Computed values

Y2CaBr6 in C2/m, monoclinic by rev-vdW-DF2 → density 4.17 g/cm^3, ΔE vs. competing phases 78 meV atom⁻¹
Ni17Pr2 in P6_3/mmc, hexagonal by DFT-r2SCAN (remark: 4f moments left out) → maximum local magnetic moment 0.66 μ_B, μ0M 0.44 T, magnitude of the spin polarisation P at the Fermi energy 66 %, energy of the lowest non-ferromagnetic order relative to the ferromagnetic state 19 meV per magnetic atom
LuZr4Pb3Se in P-31m by DFT-r2SCAN → theoretical energy gap 0.00 eV
AuAgCs2Cl6 in P2_1, monoclinic by DFT-HSE06 → theoretical energy gap 1.40 eV
Ba2CsI5 in P2_1/c, monoclinic by r²SCAN+rVV10 → reaction energy for release of solid iodine 3.18 eV per I atom, weight loss as iodine in the first decomposition step 48.7 %
TiFeMn2O6 in P1, triclinic by r²SCAN+U → enthalpy of formation -2.31 eV atom⁻¹
Ce3B2N4 in Immm, orthorhombic by DFT-PBE → volume 12.8 Å^3/atom; vs experiment: volume = 13.40 Å³/atom (diffraction)
Hg3Te2I2 in I213 by DFT-HSE06 → theoretical energy gap 2.50 eV; vs experiment: Hg3Te2I2 (C2/c): band gap = 1.93 eV (direct)
AlLiCs2F6 in P-3m1, trigonal by DFT-PBE → volume 17.7 Å^3/atom
VCrF4 in C2/m, monoclinic by DFT-r2SCAN → volume 12.6 Å^3/atom
Sb2AsTe2 in C2/m by r²SCAN+rVV10 → density 6.23 g/cm^3, cohesive energy 2.78 eV atom⁻¹, D(EF) 0.179 per eV per atom
AuS2I in Pnnm, orthorhombic by r²SCAN+D4 → enthalpy of formation 0.04 eV atom⁻¹
NaFeO2 in Fd-3m by r²SCAN+U → volume 10.4 Å^3/atom; vs experiment: NaFeO2 (Pna21): volume = 13.60 Å³/atom (diffraction)
TiCu3Cl6 in P31m, trigonal by r²SCAN+U+rVV10 → net magnetic moment μ 0.00 Bohr magnetons per atom
Eu3Li4Sb4 in Immm, orthorhombic by DFT-r2SCAN → enthalpy of formation -1.04 eV atom⁻¹
ZrHgGeTe in P4/nmm by DFT-r2SCAN → volume 25.5 Å^3/atom